1. α-AgF2 (space group Pbca), +3% (001) biaxial strain: r2SCAN+D3(BJ) lattice constant a 5.361 Å, lattice constant b 5.815 Å, density 5.808 g/cm³, mean distance to the nearest neighbour 2.092 Å, shortest distance from Ag to its first shell of neighbours 2.092 Å, longest distance from Ag to its first shell of neighbours 2.117 Å [experiment: AgF2 (orthorhombic Pbca): a = 5.568, b = 5.831, c = 5.101 Å (single crystal, single-crystal X-ray diffraction, on the paper's own axes); unstrained AgF2 (orthorhombic, Pbca): density 5.942 g/cm³]
2. hcp Sc: r2SCAN meta-GGA volume 25.0 Å³ per atom [experiment: volume 25.00 Å³/atom (diffraction)]
3. ordered Sc0.25Ga0.25Al0.5N (space group Pm): DFT (PBEsol) lattice constant a 5.142 Å, lattice constant b 3.220 Å, lattice constant c 5.598 Å, density 4.025 g/cm³, mean distance to the nearest neighbour 1.919 Å, β of the conventional cell 90.18 °
4. ordered In0.5Ga0.25Al0.25N (space group I-42m): HSE06@PBE calculated band gap 1.67 eV
5. α-GeSe, under biaxial strain of -3% in the (100) plane, other dimensions fixed: DFT-LDA energy relative to the unstrained cell 15.15 meV/atom, mean in-plane stress, positive in tension -3.979 GPa
6. LiCuSb (space group P63mc): PET-OMAD-S (machine-learned potential) lowest optical phonon at the zone centre (negative if imaginary) 64.78 cm⁻¹
7. Pb2NbRuO6 (space group P4/mmm), -1.5% biaxial strain in the (001) plane: DFT (PBE) volume 12.9 Å³ per atom
8. Ag3Co (space group Pmm2): DFT (PBEsol) lattice constant a 2.729 Å, lattice constant b 4.582 Å, lattice constant c 4.869 Å, density 10.43 g/cm³, mean distance to the nearest neighbour 2.729 Å, shortest distance from Co to its first shell of neighbours 2.729 Å
9. BN (space group P-6m2): DFT-LDA volume 8.7 Å³ per atom [experiment: BN (F-43m): volume 5.91 Å³/atom (diffraction)]
10. Hg3S2Se (space group Cm): r2SCAN meta-GGA (remark: doubtful) formation energy -0.20 eV per atom
11. AlGaInP3 (space group P3m1), under biaxial strain of +2% in the (0001) plane, other dimensions fixed: HSE06@PBE calculated smallest direct gap 1.725 eV
12. BrCl2Na3 (space group I4/mmm), under biaxial strain of +3% in the (110) plane, other dimensions fixed: SevenNet-0 (machine-learned potential) lowest optical phonon at the zone centre (negative if imaginary) 54.95 cm⁻¹
13. Ni3PtSi4 (space group Pm), -1.5% (100) biaxial strain: PET-OMat-S (machine-learned potential) volume 12.8 Å³ per atom
14. Rh2S3 (space group R-3c), at 1.5 gigapascals: r2SCAN meta-GGA lattice constant a 5.963 Å, lattice constant c 15.75 Å, density 6.203 g/cm³, mean distance to the nearest neighbour 2.341 Å [experiment: Rh2S3 (Pbcn) at ambient pressure: density 6.4 g/cm³ (298 K)]
15. GeN2OSi (space group Cm), +1.2% [001] uniaxial strain: DFT (PBEsol) energy relative to the unstrained cell 1.421 meV/atom, uniaxial stress, positive in tension 3.175 GPa
16. GaN, +2.4% (0001) biaxial strain: GFN1-xTB (tight binding) (remark: without LO-TO splitting) highest zone-center phonon frequency 453 cm⁻¹ [experiment: unstrained GaN (P63mc): highest zone-centre phonon 692 cm⁻¹ (300 K, inelastic x-ray scattering)]
17. ordered YRuGe0.5Si0.5 (space group Pmn21): PET-OMat-S (machine-learned potential) shear modulus (Hill average) 49.68 GPa, Young's modulus (Hill average) 131.1 GPa
18. SeTeZr, atomically thin sheet, in the MoSeTe lattice: PW91 density of states within about 0.2 eV of the Fermi level 1.049 states/eV per atom
19. CsCl-type MgSc: rVV10 calculated band gap 0.00 eV
20. CdZn3O4 (space group P3m1): DFT (PBE) volume 13.4 Å³ per atom
21. ordered RuGe0.5Si0.5 (space group Pmn21): PET-OMat-S (machine-learned potential) shear modulus (Hill average) 91.17 GPa, Young's modulus (Hill average) 236.7 GPa
22. In5N6Y (space group P-3m1): DFT (PBEsol) (remark: without LO-TO splitting) highest zone-center phonon frequency 576 cm⁻¹
23. chalcopyrite MgSiN2 (space group I-42d): DFT (PBEsol) lowest optical phonon at the zone centre (negative if imaginary) 292.0 cm⁻¹, mean electronic relative permittivity 4.482, long-wavelength refractive index (mean over directions) 2.117, birefringence (extraordinary less ordinary index) 0.077
24. Al5Zn2 (space group C2/m): MACE-MPA-0 (machine-learned potential) volume 16.2 Å³ per atom
25. Cr3O6Ti (space group R3), -2% [1-100] uniaxial strain: MACE-MPA-0 (machine-learned potential) energy relative to the unstrained cell 2.270 meV/atom, uniaxial stress, positive in tension -3.417 GPa
26. CrMoO6 (space group P4/mmm): LAK (remark: doubtful) largest spin moment on one atom 1.558 μB
27. Zr2In3Al3 (space group P-4m2): DFT (PBE) lattice constant a 4.303 Å, lattice constant c 8.636 Å, density 6.311 g/cm³, mean distance to the nearest neighbour 3.012 Å
28. Si4TiW (space group F222), under biaxial strain of +1.6% in the (001) plane, other dimensions fixed: DFT (PBE) calculated band gap 0.00 eV
29. ordered In0.25Ga0.75S (space group P3m1): DFT-LDA mean electron effective mass 0.16 electron masses
30. BaAlSiH (space group P3m1), -0.8% biaxial strain in the (0001) plane: DFT (PBEsol) calculated smallest direct gap 1.227 eV
31. CdHgTe3Zn (space group P3m1), -2.4% (0001) biaxial strain: PET-MAD-S 1.6 (machine-learned potential) (remark: without LO-TO splitting) highest zone-center phonon frequency 184 cm⁻¹
32. ordered ZnS0.25Se0.25Te0.5 (space group Amm2): PET-MAD-S 1.6+D3(BJ) (machine-learned potential) formation energy -0.71 eV per atom